First-principles data

## Ti<sub>5</sub>Mo (#65), on the lattice of V5Mo
LDA (VWN) results
D(E) averaged from about 0.2 eV below to about 0.2 eV above E<sub>F</sub>: 1.405 states/eV per atom

## KBaSeCl (#123)
DFT (PBEsol) results
E<sub>form</sub>: -2.0 eV per atom

## ordered KVBr<sub>2.5</sub>Cl<sub>0.5</sub> (#38)
BLYP+U results
remark: not the ground state
magnetic moment per atom: 0.6 μ_B/atom

## HgI (I4/mmm)
r2SCAN+D3(BJ) results
remark: without LO-TO splitting
highest-frequency Γ mode without LO–TO splitting: 211 cm⁻¹
experiment: highest zone-centre phonon = 194 cm⁻¹ (Raman and infrared spectroscopy)

## ordered In<sub>1.25</sub>Ga<sub>0.25</sub>Al<sub>0.5</sub>O<sub>3</sub> (#1), +2% biaxial strain in the (100) plane
r2SCAN meta-GGA results
static k value: 12

## KLuRuH<sub>6</sub> (#216)
DFT-LDA results
calculated E<sub>gap</sub>: 2.2 eV

## SnAs<sub>3</sub> (#25)
HSEsol results
remark: without LO-TO splitting
highest-frequency Γ mode without LO–TO splitting: 232 cm⁻¹

## YOBr (P4/nmm)
G0W0+BSE results
refractive index at 589 nm including excitonic effects: 2.085

## CsRbTlInTe<sub>2</sub> (#6)
PET-OMat-S (machine-learned potential) results
arithmetic mean of the Voigt and Reuss shear moduli: 3.37 GPa
isotropic Young's modulus in the Voigt–Reuss–Hill (VRH) scheme: 9.06 GPa
Γ-point frequency of the computational cell's topmost phonon branch: 113.5 cm⁻¹
energy of mixing ΔE<sub>mix</sub> (reference states: Cs<sub>2</sub>TlInTe<sub>2</sub> and Rb<sub>2</sub>TlInTe<sub>2</sub>, both in space group Pm): -0.352 meV per atom
ν<sub>VRH</sub>: 0.345
longitudinal wave velocity of the polycrystalline aggregate: 1.726 km s⁻¹

## BaFe<sub>2</sub>PAs (#107), +1.5% uniaxial strain along [100]
DFT (PBEsol) results
atomic volume: 18 Å^3/atom

## 10H-ZnS (P63mc)
r2SCAN+D3(BJ)-ATM results
static k value: 8
experiment: ZnS (sphalerite, F-43m): static permittivity = 8.3 (at 10^12 Hz)

## ordered GeSe<sub>0.5</sub>Te<sub>0.5</sub> (#122)
PET-OMat-S (machine-learned potential) results
remark: without LO-TO splitting
highest-frequency Γ mode without LO–TO splitting: 159 cm⁻¹

## ZnZrNi<sub>2</sub> (#123)
r2SCAN meta-GGA results
lowest Γ-point phonon frequency excluding acoustic modes (imaginary reported as negative): 129.6 cm⁻¹

## Cu<sub>2</sub>HgPbTe<sub>4</sub> (#121)
DFT (PBEsol) results
lowest Γ-point phonon frequency excluding acoustic modes (imaginary reported as negative): 36.10 cm⁻¹

## LiIrTe<sub>2</sub> (#194)
DFT (PBEsol) results
remark: doubtful: the gap is so narrow that the bands may be inverted
orientationally averaged effective hole mass (harmonic average): 0.443 m₀

## ScCuSi (#189)
r2SCAN meta-GGA results
remark: doubtful
electrical resistivity at 300 K: 29 μΩ·cm

## AcLuS3 (Cmcm)
DFT (PBEsol) results
remark: doubtful
static k value: 18

## SrCuGe2Si (I4mm)
N12 results
atomic volume: 18 Å^3/atom

## GeHfO<sub>3</sub> (#11)
DFT (PBEsol) results
remark: doubtful
electron band mass: 0.83 m₀

## VMoC<sub>2</sub> (#160)
HSE06 hybrid DFT results
stiffness matrix element C13: 226.7 GPa
stiffness matrix element C33: 719.9 GPa
stiffness matrix element C44: 221.1 GPa
ν<sub>VRH</sub>: 0.238
longitudinal wave velocity of the polycrystalline aggregate: 9.453 km s⁻¹
polycrystalline transverse sound velocity: 5.542 km s⁻¹

## In2WO6 (P-31m)
DFT (PBEsol) results
stiffness matrix element C44: 117.4 GPa
Γ-point frequency of the computational cell's topmost phonon branch: 815.8 cm⁻¹
ν<sub>VRH</sub>: 0.295
longitudinal wave velocity of the polycrystalline aggregate: 6.447 km s⁻¹
polycrystalline transverse sound velocity: 3.476 km s⁻¹
Debye temperature (elastic): 507.0 K

## ordered Hf<sub>0.25</sub>Ti<sub>0.25</sub>Zr<sub>0.5</sub>S<sub>0.5</sub>Se<sub>1.5</sub> (#1)
PET-OMat-S+D3(BJ) (machine-learned potential) results
bulk modulus: 40 GPa

## Pd6FeCoAg4 (I4/mmm)
HSE06 hybrid DFT results
remark: not the ground state
atomic volume: 16 Å^3/atom

## CdZnSnSe<sub>4</sub> (#82), +2% biaxial strain in the (001) plane
r2SCAN+D3(BJ) results
lowest Γ-point phonon frequency excluding acoustic modes (imaginary reported as negative): 58.88 cm⁻¹
relative permittivity ε<sub>r</sub> (electronic contribution, averaged over directions): 7.049
isotropically averaged refractive index n(λ → ∞): 2.655

## Tl<sub>2</sub>AsBi (#122)
PET-OMAD-S (machine-learned potential) results
remark: without LO-TO splitting
highest-frequency Γ mode without LO–TO splitting: 178 cm⁻¹

## Y<sub>2</sub>BiO<sub>2</sub> (#139), -1.2% biaxial strain in the (100) plane
WC results
D(E) averaged from about 0.2 eV below to about 0.2 eV above E<sub>F</sub>: 0.123 states/eV per atom

## HfZr<sub>2</sub>RuN<sub>4</sub> (#187)
DFT (PBEsol) results
E<sub>form</sub>: -1.1 eV per atom

## ordered Sn<sub>0.5</sub>Si<sub>3</sub>Ge<sub>2.5</sub>C (#160)
DFT (PBEsol) results
lowest Γ-point phonon frequency excluding acoustic modes (imaginary reported as negative): 44.52 cm⁻¹

## InGaPAs (P3m1), +1.6% biaxial strain in the (10-10) plane, other dimensions held
r2SCAN meta-GGA results
calculated E<sub>gap</sub>: 0.2 eV

## AuAsCO (P21/m), on the lattice of AgAsCO
r2SCAN+D3(BJ) results
lowest Γ-point phonon frequency excluding acoustic modes (imaginary reported as negative): 36.18 cm⁻¹

## ordered Sb<sub>2</sub>Se<sub>2</sub>Te<sub>0.5</sub>S<sub>0.5</sub> (#10)
r2SCAN+rVV10 results
remark: doubtful: the gap is so narrow that the bands may be inverted
orientationally averaged effective hole mass (harmonic average): 0.182 m₀

## SrBiAsO<sub>6</sub> (#149), -2.4% biaxial strain in the (0001) plane
BLYP results
calculated minimum direct band gap: 1.706 eV